Computed values

compound  space group  case  expt.  theory  remark  result
W₂NiPt  Pmmm  with the lattice vectors of W₂RuPt  -  r2SCAN  -  λ_ep 0.951; electronic mean free path ℓ at room temperature 3.680 nm
Sc2AlN3  C2/m  -  -  PBEsol  -  calculated bandgap energy 0.3 eV
Ba2GeO4  I4/mmm  -  Ba2GeO4 (orthorhombic, Pnma): refractive index 1.87 (at 589 nm, greatest principal value)  r2SCAN  -  lowest optical-branch frequency at the BZ center (negative for an imaginary mode) 104.2 cm-1; mean clamped-ion dielectric constant 4.144; directionally averaged long-wavelength refractive index 2.036; optical anisotropy Δn (n_e − n_o) -0.029
SrAgCuSi₂  I4̄m2  -  -  rMS-RPBEl  -  calculated bandgap energy 0.0 eV
CdI2-type SiS2  P-3m1  +1% uniaxial strain along [11-20]  unstrained SiS2 (bulk chain structure of edge-sharing tetrahedra, Ibam): highest zone-centre phonon 630 cm⁻¹ (Raman)  r²SCAN+D3(BJ)  without LO-TO splitting  highest optical phonon frequency at Γ 574 cm-1
scandium orthovanadate  Cmcm  -  -  PBEsol  -  shear modulus (VRH average) 47.32 GPa; Hill Young's modulus E_H 120.3 GPa; isotropic Poisson ratio (VRH) 0.271; polycrystalline P-wave velocity 6.623 km/s; polycrystalline transverse sound velocity 3.714 km/s
CaPdGa2Pb  I4mm  -  -  HSE03  -  average volume per atom 22 Å³ per atom
SnPb4S2Se3  Imm2  -  -  r2SCAN  -  maximum zone-centre phonon frequency ω_max of the modelled cell 199.6 cm-1
CoNi₃Pd₂  P3m1  -  -  TASK  -  DOS near E_F (about ±0.2 eV) 1.231 states/eV per atom; spin polarization near E_F -72.50 %; max. atomic spin moment m_s 2.031 Bohr magnetons
LiHgI₃  C2/m  -  -  r2SCAN  -  average volume per atom 36 Å³ per atom
Zn₂Sc₃InO₈  R3̄m  -  -  TASK  doubtful  harmonic mean of the directional hole effective masses 1.664 m0
Ba₂AuCu  Amm2  with the lattice vectors of Ca₂AuCu  -  LAK  -  calculated bandgap energy 0.0 eV
RbNa2BiBr6  R3  -  -  PBEsol  -  heat of formation -1.4 eV atom⁻¹
Si₂GeSn  R3m  biaxially strained by +1.6% in the (0001) plane  -  HSE06  -  calculated smallest direct gap 0.387 eV
CsBiF₄  P4/mmm  -  -  r2SCAN  -  calculated bandgap energy 4.0 eV
strontium disulfide  C2/c  -  -  PBEsol  -  average volume per atom 25 Å³ per atom
MgAg₂SiSe₄  I4̄  -  -  r²SCAN+rVV10  -  harmonic mean of the directional hole effective masses 0.964 m0
RbGaH₄  F4̄3m  -  -  PBEsol  -  heat of formation -0.2 eV atom⁻¹
rhombohedral double perovskite Ba₂BiSbO₆  -  -  -  HSE06  -  lowest optical-branch frequency at the BZ center (negative for an imaginary mode) 22.48 cm-1
KHI₂  I4/mcm  -  -  SevenNet-0 (machine-learned potential)  -  C44 1.77 GPa; isotropic Poisson ratio (VRH) 0.301; polycrystalline P-wave velocity 2.033 km/s; polycrystalline transverse sound velocity 1.085 km/s; Debye characteristic temperature from elastic data 106.6 K
LuCuAl  P6₃/mmc  -  -  BEEF-vdW  -  average volume per atom 19 Å³ per atom
K₂Sb₂STe₂Se  P1  -  -  AM05  -  heat of formation -0.6 eV atom⁻¹
Ta3NbAsBi3  Cm  -  -  r2SCAN  -  DOS near E_F (about ±0.2 eV) 0.316 states/eV per atom
Co₂TaSi₃  P4̄m2  -  -  optB86b-vdW  -  average volume per atom 14 Å³ per atom
rhodium monoarsenide  P6₃/mmc  -  RhAs (Pnma): volume 15.09 Å³/atom (diffraction)  r2SCAN  -  average volume per atom 16 Å³ per atom
BePb₂S₃  Immm  -  -  MACE-MPA-0 (machine-learned potential)  -  lowest optical-branch frequency at the BZ center (negative for an imaginary mode) -280.6 cm-1
ZrNbGa₂Sb₂  P4mm  -  -  PBEsol  -  heat of formation -0.4 eV atom⁻¹
CsNaSn₂Cl₆  R3  -  -  r2SCAN  -  heat of formation -1.6 eV atom⁻¹
Sc₄AsTe₃  Cmmm  -  -  r2SCAN  -  heat of formation -1.4 eV atom⁻¹
BaMg₃S₄  P6₃/mmc  -  -  PBEsol  -  Debye characteristic temperature from elastic data 407.4 K
magnesium dibromide  I4̄2d  -  -  PET-OMat-S (machine-learned potential)  -  average volume per atom 38 Å³ per atom
Ga₂CS  I4̄2d  biaxially strained by -1.2% in the (100) plane  -  PBEsol  -  lowest optical-branch frequency at the BZ center (negative for an imaginary mode) 111.7 cm-1; mean clamped-ion dielectric constant 7.954; directionally averaged long-wavelength refractive index 2.820